Calculated properties

formula, space group, system, theory, remark, calculated direct band gap [eV], experimental value
monoclinic strontium carbide, -, -, hybrid DFT (HSE06), -, 3.784, -
NaMgF3, Pnma, +1.5% uniaxial strain along [100], HSE03, -, 8.919, -
Ga2AlAsSb2, P3m1, -, hybrid DFT (HSE06), -, 0.920, -
AsPSe3, C2/m, -, PBE+D3(BJ), -, 0.368, -
magnesium selenate, Cmcm, on the lattice of MnSeO4, hybrid DFT (HSE06), -, 5.114, -
spinel MgRh2O4, Fd-3m, +2% biaxial strain in the (111) plane, HSE06@PBE, -, 2.910, -
molybdenum diselenide, -, "ultrathin sheet, +1.5% biaxial strain in its plane", HSE06@PBE, -, 1.717, -
wurtzite gallium phosphide, P63mc, +1% uniaxial strain along [11-20], GW (G₀W₀@PBE), -, 2.048, "GaP (P63mc): band gap = 2.19 eV (nanostructure, film, 10 K, photoluminescence excitation)"
Zn3Mg2O5, R-3m, at 6 GPa, DFT (LDA), -, 2.415, "Zn0.6Mg0.4O (alloy, wurtzite, P63mc): optical gap = 4.35 eV (film, 298 K, approximate, excitonic absorption edge, barrier layers, optical transmittance)"
MgZnTe2, P3m1, "+2.4% biaxial strain in the (0001) plane, other dimensions held", HSE06@PBE, -, 2.061, -
Cd2AsI, -, ultrathin sheet, HSE06@PBE, -, 0.933, -
cubic perovskite cesium tin bromide, -, -, PBEsol0, -, 1.952, -
indium oxide, R-3, -, LAK, -, 1.877, "In2O3 (cubic bixbyite, Ia-3): band gap = 2.9 eV"
AlGa2In3P6, C2, on the lattice of In3Ga2AlAs6, HSEsol, -, 1.254, -
2H-gallium antimonide, -, -, DFT-PBE, doubtful: the gap is so narrow that the bands may be crossed or inverted, 0.059, "GaSb (P63mc): band gap = 0.84 eV (nanostructure, monochromated valence EELS onset)"
TiSiC2, P3m1, -, PBE0, -, 2.337, -